DFT results

We ran r2SCAN on a neutral vacant Mg site (Va<sub>Mg</sub>) (site 2 of 2) in TiMg<sub>2</sub>GeO<sub>6</sub> in R3, #146 (supercell size: 40 atoms, reference: pure elements) (remark: doubtful: it includes the strain energy of another functional's geometry) and found that its formation energy is 9.51 eV.
When Bi substituting for S (next to 1 Nb and 2 W) in a sheet of NbW2S6 (1 in 30) is calculated with r²SCAN+D3(BJ), the density of states N(E) averaged over approximately E<sub>F</sub> ± 0.4 eV is 0.301 states/eV per atom.
When a nanosheet of 2H β-GaSe (1-layer slab) is calculated with GLLB-SC, the directionally averaged hole effective mass (harmonic mean) is 3.032 mₑ.
When Al<sub>4</sub>PAs<sub>2</sub>Sb in R3m, #160 is calculated with MACE-MPA-0 (machine-learned potential) (remark: without LO-TO splitting), the highest optical phonon frequency at Γ is 393 cm-1.
When Zn<sub>2</sub>Cd<sub>2</sub>SSe<sub>3</sub> in Pm, #6 is calculated with PBEsol, the bulk elastic modulus is 60 GPa.
When a (1 0 0) slab of Si<sub>3</sub>CGe<sub>2</sub> in I-4m2, #119 (3.6 Å thin film) is calculated with PBEsol, the ⟨d<sub>NN</sub>⟩ is 2.076 Å, the film thickness measured between the outermost atomic centers is 5.850 Å and the shortest nearest-neighbor distance is 1.804 Å.
We ran PW91 on a (0 1 0) slab of PbSr in Cmcm, #63 (18.6 Å thin film) (remark: doubtful: it includes the strain energy of another functional's geometry) and found that its specific surface energy is 0.31 J/m².
In experiments on CoMnP (Pnma), a = 5.937, b = 3.5, c = 6.716 Å (diffraction, on the paper's own axes). We ran PBEsol on CoMnP in Pnma, #62 and found that its unit-cell edge length a is 5.775 Å, its length of lattice vector b is 3.413 Å and its cell length c is 6.593 Å.
We ran HSE06 on the (11-20) surface of LaCuOS in P-6m2 (6.0 Å film) and found that its ionization energy is 4.38 eV.
When a (11-20) slab of Zn<sub>2</sub>PI in P3m1, #156 (4.0 Å thin film) is calculated with PBEsol, the specific surface energy is 0.27 J/m².
We ran LDA on a nanosheet of Sb<sub>2</sub>Se<sub>3</sub> in Pnma, #62 (2L) and found that its directionally averaged hole effective mass (harmonic mean) is 0.729 mₑ.
When a film, in (111) orientation, of TiH<sub>2</sub> (thickness ≈ 10 Å) is calculated with LDA, the work function φ is 4.64 eV.
When a (10-10) slab of Sn<sub>2</sub>CdNi in P-3m1, #164 (7.3 Å thin film) is calculated with vdW-DF2, the specific surface energy is 0.53 J/m².
When a (10-11) slab of AgAu in R-3m, #166 (5.0 Å thin film) is calculated with PBE, the work function φ is 4.98 eV.
We ran SevenNet-0 (machine-learned potential) on La on the Sr site (La<sub>Sr</sub>) in cubic TiSrO<sub>3</sub> in Pm-3m, #221 (1 of 8 replaced) and found that its energy of substitution is -1.19 eV.
We ran r2SCAN on a nanosheet of BiSbSeTe<sub>2</sub> and found that its ionization energy is 5.34 eV.